## Hf3Ge2(100) surface (space group P4/mbm), t_film = 10.6 Å
PET-OMat-S (machine-learned potential) results
surface energy: 2.08 J/m²

## Ti2AgZn(110) surface (space group P4/mmm), t_film = 8.0 Å
PBEsol results
magnetic moment: 0.41 μB per atom

## cubic cesium silver indium chloride
MACE-MPA-0 (machine-learned potential) results
volume: 30.6 Å³ per atom
measured: volume = 28.68 Å³/atom (213 K, diffraction)

## CaCo2P2 (space group I4/mmm), neutral missing phosphorus atom, supercell of 25 atoms
PBE results
mean outward shift of the defect site's first shell of neighbours: 0.116 Å
largest shift of a host atom: 0.134 Å

## ZrSeTe (space group P3m1)
PBE+D3(BJ) results
lattice constant a: 3.791 Å
lattice constant c: 6.326 Å
density: 6.279 g/cm³
mean distance to the nearest neighbour: 2.745 Å
mean spacing of the layers: 6.326 Å

## AlVSe4 (space group P2/m)
optB86b-vdW results
remark: doubtful: it includes the strain energy of another functional's geometry
formation energy: -0.63 eV per atom

## ζ-Fe2N-type ditungsten carbide, neutral tungsten self-interstitial, W-rich limit, 24-atom supercell
r2SCAN results
remark: doubtful: it includes the strain energy of another functional's geometry
formation energy: 8.31 eV

## γ''-iron mononitride(110) surface, t_film = 10.3 Å
RPBE results
remark: doubtful
calculated band gap: 0.00 eV

## Ta2As3P(010) surface (space group Cm), t_film = 8.3 Å
PBEsol results
surface energy: 1.96 J/m²

## SiC (space group P63/mmc)
PBEsol results
lattice constant a: 2.855 Å
lattice constant c: 4.739 Å

## 1T-HfS2 (space group P-3m1), sheet, 3 layers
PBE+D3(BJ) results
electron effective mass: 0.44 electron masses

## Ni6CuInAu4 (space group Pmm2)
PBE results
remark: doubtful: it includes the strain energy of another functional's geometry
energy of mixing from Ni6CuIn5 and Ni6CuAu5 in the Pmm2 structure: -32.50 meV/atom

## wurtzite aluminum phosphide(11-20) surface, t_film = 15.5 Å
PBE results
electron affinity: 3.80 eV

## Ge4ZrNbTi2O16 (space group I222)
PBEsol results
formation energy: -2.33 eV per atom

## Co2LiCuO8 (space group Immm)
PBEsol results
magnetic moment: 0.42 μB per atom

## zirconium trisulfide (space group P21/m), bromine-for-sulfur substitution (site 3 of 3), +2% biaxial strain in the (001) plane, 1/24 doping
rVV10 results
lattice constant a: 5.290 Å
lattice constant b: 3.746 Å
lattice constant c: 8.979 Å
mean distance from the doped site to its nearest neighbour: 2.719 Å
change in volume per atom: 0.482 %